Formula, Symmetry, Theory, Calculated band gap Eg [eV], measured
PdClF, I41, HSE06, 1.8, -
argentic fluoride, C2/m, r2SCAN+rVV10, 0.8, "AgF2 (alpha-AgF2, Pbca): band gap 2.2 eV (ceramic, spectroscopic ellipsometry)"
lutetium orthoaluminate, Cmcm, PBE, 3.5, -
Lu3SeSF5, P63mc, G0W0 with spin-orbit coupling, 4.0, -